{"compound": "VNb₂TaO₈", "space_group": "No. 10", "system": "-0.5% (100) biaxial strain", "method": "GGA-PBEsol", "theoretical band-gap energy [eV]": 0.00}
{"compound": "HgTaSeS₂", "system": "nanosheet", "method": "LAK", "theoretical band-gap energy [eV]": 2.01}
{"compound": "SrGeO₃ (strontium germanate)", "space_group": "No. 155", "system": "at a pressure of 10 GPa", "method": "HSE06@PBE", "theoretical band-gap energy [eV]": 3.23, "measured": "SrGeO3 (cubic perovskite, Pm-3m) at ambient pressure: band gap = 2.8 eV"}
{"compound": "ZnSiN₂ (zinc silicon nitride)", "space_group": "No. 156", "system": "-1.2% (0001) biaxial strain", "method": "GGA-PBEsol", "theoretical band-gap energy [eV]": 0.71}
{"compound": "Hf2ZrSe6", "space_group": "P-3m1", "system": "+2.4% biaxial strain in the (0001) plane", "method": "DFT-LDA", "theoretical band-gap energy [eV]": 0.19}
{"compound": "Bi₂SeTe₂", "system": "nanosheet", "method": "r2SCAN meta-GGA", "theoretical band-gap energy [eV]": 1.13}
{"compound": "3C-silicon carbide", "space_group": "No. 216", "method": "SCAN", "theoretical band-gap energy [eV]": 1.71, "measured": "band gap = 2.36 eV (3C, approximate)"}
{"compound": "TiGe", "space_group": "No. 216", "method": "HSEsol", "remark": "doubtful: the step to a band edge, which was taken from another method's bands, may not hold here", "theoretical band-gap energy [eV]": 0.74}